[GGA-PBEsol] CsRbH2 in P4/mmm: mean clamped-ion dielectric constant = 3.130
[GGA-PBEsol] Nb2Li2N3F3 in C2, no. 5: mean clamped-ion dielectric constant = 7.647, n_avg (long-wavelength limit, mean over directions) = 2.765
[GGA-PBEsol] Cd2P3I in C2/c, no. 15: mean clamped-ion dielectric constant = 11.07, n_avg (long-wavelength limit, mean over directions) = 3.328
[r²SCAN+D3(BJ)-ATM] Li2ClF in P4/mmm, no. 123: mean clamped-ion dielectric constant = 2.455, n_avg (long-wavelength limit, mean over directions) = 1.567, birefringence n∥ − n⊥ relative to the optic axis = -0.036
[GGA-PBE] NbTaNa2O6 in R3, no. 146: mean clamped-ion dielectric constant = 5.193, n_avg (long-wavelength limit, mean over directions) = 2.279, birefringence n∥ − n⊥ relative to the optic axis = -0.044
[AM05] Na3SbS4 in I-43m: mean clamped-ion dielectric constant = 4.717, n_avg (long-wavelength limit, mean over directions) = 2.172, birefringence n∥ − n⊥ relative to the optic axis = 0.000
[GGA-PBE] Ga2AlN3 in Cmc2_1, no. 36: mean clamped-ion dielectric constant = 5.391, n_avg (long-wavelength limit, mean over directions) = 2.322
[r²SCAN+D3(BJ)] Ta2LiNaO6 in R3, no. 146: mean clamped-ion dielectric constant = 3.711, n_avg (long-wavelength limit, mean over directions) = 1.926, birefringence n∥ − n⊥ relative to the optic axis = -0.321
[GGA-PBEsol] GaAlN2 in R-3m: mean clamped-ion dielectric constant = 6.378; vs experiment: Al0.5Ga0.5N (alloy, P63mc): electronic permittivity = 4.4 (film, in the basal plane, infrared ellipsometry)
[GGA-PBEsol] CdMg2S3 in Cmc2_1, no. 36: mean clamped-ion dielectric constant = 4.665, n_avg (long-wavelength limit, mean over directions) = 2.160
[GGA-PBEsol] TiCdO3 in R3c, no. 161: mean clamped-ion dielectric constant = 6.468, n_avg (long-wavelength limit, mean over directions) = 2.543, birefringence n∥ − n⊥ relative to the optic axis = -0.163
[r²SCAN] rock-salt KCl in Fm-3m: mean clamped-ion dielectric constant = 2.249, n_avg (long-wavelength limit, mean over directions) = 1.500, birefringence n∥ − n⊥ relative to the optic axis = 0.000; vs experiment: electronic permittivity = 2.13 (NaCl type), refractive index = 1.49 (at 1064 nm)